compound & space group & system & expt. & theory & remark & result \\
\hline
Ge₇SiC₈ & #156 & - & - & LDA & - & electronic density of states near the Fermi level (within about 0.4 eV) 0.171 states/eV per atom \\
W₂MoReS₈ & #187 & pressure: 1 GPa & - & GFN1-xTB (tight binding) & doubtful: it relaxed to a cell whose proportions differ from the given one's by over 8% & electronic density of states near the Fermi level (within about 0.4 eV) 0.239 states/eV per atom \\
HfWO₄ & #47 & - & - & LAK & - & electronic density of states near the Fermi level (within about 0.4 eV) 0.470 states/eV per atom \\
NbSi₇C₈ & #156 & - & - & r²SCAN & - & electronic density of states near the Fermi level (within about 0.4 eV) 0.118 states/eV per atom \\
ZrScPb₂ & #51 & lattice parameters set to ZrTiPb₂ values & - & LDA & - & electronic density of states near the Fermi level (within about 0.4 eV) 0.720 states/eV per atom \\
W₂Re₂S₅Se₃ & #156 & - & - & PW91 & - & electronic density of states near the Fermi level (within about 0.4 eV) 0.373 states/eV per atom \\
Co₃Ni₂Si₁₀ & #12 & ε = -3% along [100], all other strain components zero & - & LDA & - & electronic density of states near the Fermi level (within about 0.4 eV) 0.206 states/eV per atom; total energy per atom referenced to zero strain 12.17 meV per atom; uniaxial normal stress (compression negative) -11.09 GPa \\
AuFeOS & #67 & lattice parameters set to AuFeOSe values & - & r²SCAN & - & electronic density of states near the Fermi level (within about 0.4 eV) 0.701 states/eV per atom; largest local spin magnetic moment μ_spin 3.520 μB \\
InLiO & #12 & - & - & LDA & - & electronic density of states near the Fermi level (within about 0.4 eV) 0.139 states/eV per atom \\
Na8Al3InPb4 & P-6m2 & - & - & r²SCAN & - & electronic density of states near the Fermi level (within about 0.4 eV) 0.441 states/eV per atom \\
MgV₂O₄ & #74 & - & MgV2O4 (tetragonally distorted spinel, I-4m2): ordered moment 0.47 μB (for V, neutron diffraction) & GGA-PBEsol & - & electronic density of states near the Fermi level (within about 0.4 eV) 0.467 states/eV per atom; spin polarization ratio near the Fermi energy 88.43 %; largest local spin magnetic moment μ_spin 1.544 μB \\
Ti₂HfVSi₈ & #21 & - & - & GGA-PBE & - & electronic density of states near the Fermi level (within about 0.4 eV) 0.316 states/eV per atom \\
ZrTaNb₄N₆ & #12 & under biaxial strain of +1% in the (100) plane & - & vdW-DF2 & - & electronic density of states near the Fermi level (within about 0.4 eV) 0.319 states/eV per atom \\
Sc₃Co₂Ge₃ & #63 & under biaxial strain of +1% in the (001) plane & - & LAK & - & electronic density of states near the Fermi level (within about 0.4 eV) 0.583 states/eV per atom \\
Hf₄AlN₃ & #194 & under biaxial strain of +1.5% in the (0001) plane & - & GGA-PBEsol & - & electronic density of states near the Fermi level (within about 0.4 eV) 0.241 states/eV per atom \\
HfZr₄Se₁₀ & #166 & - & - & LDA & - & electronic density of states near the Fermi level (within about 0.4 eV) 0.347 states/eV per atom \\
Ti₄NiP & #124 & under biaxial strain of -1.5% in the (100) plane & - & GGA-PBEsol & - & electronic density of states near the Fermi level (within about 0.4 eV) 1.007 states/eV per atom; total energy per atom referenced to zero strain 4.507 meV per atom \\
TiZr₂TaSe₈ & #12 & under biaxial strain of -0.75% in the (100) plane & - & GFN1-xTB (tight binding) & doubtful: it relaxed to a cell whose proportions differ from the given one's by over 8% & electronic density of states near the Fermi level (within about 0.4 eV) 0.710 states/eV per atom; total energy per atom referenced to zero strain 0.632 meV per atom; mean in-plane stress σ∥ (positive = tensile) -0.752 GPa \\
Co₈SiGe₃ & #187 & pressure: 2.5 GPa & - & GGA-PBEsol & - & electronic density of states near the Fermi level (within about 0.4 eV) 1.220 states/eV per atom \\
Zr₂TaCo₂Si₃ & #36 & under biaxial strain of -0.8% in the (001) plane & - & GGA-PBE & - & electronic density of states near the Fermi level (within about 0.4 eV) 0.643 states/eV per atom \\
NbWO₄ & #31 & +3% shear deformation between [100] and [001] & - & r²SCAN & - & electronic density of states near the Fermi level (within about 0.4 eV) 0.391 states/eV per atom; total energy per atom referenced to zero strain 3.863 meV per atom; τ_shear 3.598 GPa \\
AuBi & P3m1 & on the lattice of AuIn & - & revTPSS & - & electronic density of states near the Fermi level (within about 0.4 eV) 0.458 states/eV per atom \\
MnPdNi₂ & #47 & - & - & GGA-PBE & - & electronic density of states near the Fermi level (within about 0.4 eV) 1.101 states/eV per atom; largest local spin magnetic moment μ_spin 3.019 μB \\
Ta2MoCo9 & R3m & -1.6% biaxial strain in the (0001) plane & - & GGA-PBEsol & - & electronic density of states near the Fermi level (within about 0.4 eV) 0.956 states/eV per atom; mean in-plane stress σ∥ (positive = tensile) -10.09 GPa \\
PtNi₆CuAl₈ & #47 & - & - & GGA-PBE & - & electronic density of states near the Fermi level (within about 0.4 eV) 0.347 states/eV per atom \\
C5Si7 & P3m1 & at 6 GPa & - & r2SCAN+D3(BJ) & doubtful: the k-mesh, or the interpolation on it, may be too coarse & electronic density of states near the Fermi level (within about 0.4 eV) 0.196 states/eV per atom \\
VTaC₂ & #174 & - & - & r²SCAN & doubtful: the average over energy may be far from the value at the Fermi level itself, and can even change the other way & electronic density of states near the Fermi level (within about 0.4 eV) 0.442 states/eV per atom \\
Ga3Al3N5As & Cm & +2% biaxial strain in the (010) plane & - & GGA-PBE & doubtful & electronic density of states near the Fermi level (within about 0.4 eV) 0.061 states/eV per atom \\
LiCo₆Bi₄ & #187 & - & - & GGA-PBE & doubtful: the average over energy may be far from the value at the Fermi level itself, and can even change the other way & electronic density of states near the Fermi level (within about 0.4 eV) 1.026 states/eV per atom \\
Co₂NiPtGe₂Si₂ & #25 & - & - & GGA-PBEsol & doubtful & electronic density of states near the Fermi level (within about 0.4 eV) 0.485 states/eV per atom; spin polarization ratio near the Fermi energy -20.57 % \\
ZrTiCu₂ & #99 & - & - & GGA-PBE & - & electronic density of states near the Fermi level (within about 0.4 eV) 1.020 states/eV per atom; spin polarization ratio near the Fermi energy -1.42 %; largest local spin magnetic moment μ_spin 1.097 μB \\
NbTe2 & Pa-3 & on the lattice of ReTe2 & - & AM05 & - & electronic density of states near the Fermi level (within about 0.4 eV) 1.172 states/eV per atom \\